According to PET-OMat-S (machine-learned potential), simple cubic Si has a volume of 16.1 Å³ per atom. As measured, Si (Fd-3m) has a volume of 20.02 Å³/atom (298 K, diffraction).
According to SevenNet-l3i5+D3(BJ) (machine-learned potential), Al3P2As (P3m1, No. 156) (-0.5% uniaxial strain along [0001]) has a volume of 20.9 Å³ per atom.
At the vdW-DF-C09 level, cubic perovskite PbSnO3 shows a volume of 13.9 Å³ per atom. In the lab, PbSnO3 (Fd-3m) shows a volume of 15.39 Å³/atom (diffraction).
At the DFT (PBE) level, ZnCuSi (P-62m, No. 189) shows a volume of 14.6 Å³ per atom.
At the DFT (PBEsol) level, LuAuGe (P6_3mc, No. 186) (+1% uniaxial strain along [0001]) shows a volume of 19.7 Å³ per atom. Measurements on unstrained LuAuGe (P63mc) find a volume of 19.68 Å³/atom (diffraction).
According to MACE-MPA-0 (machine-learned potential), δ-ZrH2 (Fm-3m, No. 225) has a volume of 9.3 Å³ per atom. In the lab, ZrH2 (I4/mmm) shows a volume of 9.13 Å³/atom (diffraction).
According to PET-OMat-S (machine-learned potential), AgY3S3TeSe (P-6, No. 174) has a volume of 37.7 Å³ per atom.
At the DFT (PBEsol) level, Sc3In2N5 (R-3m, No. 166) shows a volume of 11.7 Å³ per atom.
According to DFT-LDA, VOCl (P2/c, No. 13) has a volume of 14.2 Å³ per atom. Experimentally, VOCl (Pmmn) has a volume of 16.44 Å³/atom (diffraction).
According to PET-OMAD-S (machine-learned potential), TiSn3S4Se4 (Cm, No. 8) (-1.5% uniaxial strain along [100]) has a volume of 23.6 Å³ per atom.
According to PET-OMAD-S (machine-learned potential), WSnSi (Cm) has a volume of 16.3 Å³ per atom.
At the GFN1-xTB (tight binding) level, BiGa2AlP4 (Pm, No. 6) shows a volume of 22.9 Å³ per atom.
According to DFT (PBE), TaSbO5 (I4mm, No. 107) has a volume of 19.1 Å³ per atom.
At the MACE-MPA-0 (machine-learned potential) level, Ga3InO6 (R3) shows a volume of 10.7 Å³ per atom.
According to DFT (PBEsol), CaSrSn2O6 (P4/mmm, No. 123) has a volume of 13.2 Å³ per atom.
At the PET-OMat-S (machine-learned potential) level, Co2Ag3Cu11 (P3m1, No. 156) shows a volume of 13.0 Å³ per atom.
At the SevenNet-l3i5 (machine-learned potential) level, PdNiAuAg (Cm) shows a volume of 15.7 Å³ per atom.
At the MACE-MPA-0 (machine-learned potential) level, Ni3Cu3Sn2 (Amm2) (+0.75% biaxial strain in the (001) plane) shows a volume of 13.7 Å³ per atom.
At the DFT (PBE) level, YFeCu (Imma, No. 74) shows a volume of 16.5 Å³ per atom.
According to Stillinger-Weber (force field), CdHgZn3S5 (R3m, No. 160) has a volume of 21.7 Å³ per atom.
At the r2SCAN meta-GGA level, Nb (Im-3m, No. 229) (+1% biaxial strain in the (001) plane) shows a volume of 18.2 Å³ per atom. Experiment gives unstrained Nb (Im-3m) a volume of 18.56 Å³/atom (diffraction).
At the PET-OMAD-S (machine-learned potential) level, Ag2Nb3S6Te (Amm2, No. 38) (+3% biaxial strain in the (001) plane) shows a volume of 19.8 Å³ per atom.
At the revPBE level, RuNiCu2 (P4/mmm, No. 123) (at 6 GPa) shows a volume of 12.1 Å³ per atom.
At the rigid-ion Morse (force field) level, SnO2 (Fddd, No. 70) shows a volume of 24.1 Å³ per atom. Measurements on SnO2 (P42/mnm) find a volume of 11.91 Å³/atom (diffraction).